Calculated properties

Q: What does r²SCAN give for tetragonal V-Pd compound V7Pd (space group I4/mmm)?
A: The computed bandgap energy is 0.00 eV.

Q: What does HSE give for rhombohedral calcium hafnium oxide (CaHfO3) (space group R3c)?
A: The computed bandgap energy is 6.40 eV.

Task: estimate the HSE result for CaCu2SiTeSe3 (space group Cm).
Answer: computed bandgap energy 2.27 eV

Q: What does HSE give for cubic lanthanum germanide (La4Ge3) (space group I-43d)?
A: The computed bandgap energy is 0.00 eV.

Q: What does r²SCAN give for MnFeAl4 (space group P4/mmm)?
A: The computed bandgap energy is 0.00 eV.

Task: estimate the HSEsol result for chalcopyrite AgInS2 (space group I-42d).
Answer: computed bandgap energy 1.40 eV
When it is measured, the band gap is 1.87 eV (chalcopyrite, direct).

Q: What does HSE give for monoclinic calcium bismuth bromide (Ca4BiBr5) (space group C2/m)?
A: The computed bandgap energy is 1.95 eV.

Q: What does HSE give for MnSnO4 (space group I41md)?
A: The computed bandgap energy is 2.44 eV.

Task: estimate the HSE result for tetragonal zinc beryllium sulfide (Zn3BeS4) (space group I-42m).
Answer: computed bandgap energy 4.06 eV

Q: What does G0W0 with spin-orbit coupling give for orthorhombic NaTaO3 (space group Pnma)?
A: The computed bandgap energy is 4.51 eV.
Experiment gives it a band gap of 4.0 eV (perovskite, approximate).

Task: estimate the HSE result for hexagonal BS (space group P63/mmc).
Answer: computed bandgap energy 2.95 eV
Experimentally, BS (rhombohedral layered r-BS, R-3m) has a band gap of 3.1 eV (powder, 300 K, UV-visible absorption spectroscopy).

Q: What does HSE give for orthorhombic Cu2HgSiSe4 (space group Pmn21)?
A: The computed bandgap energy is 1.08 eV.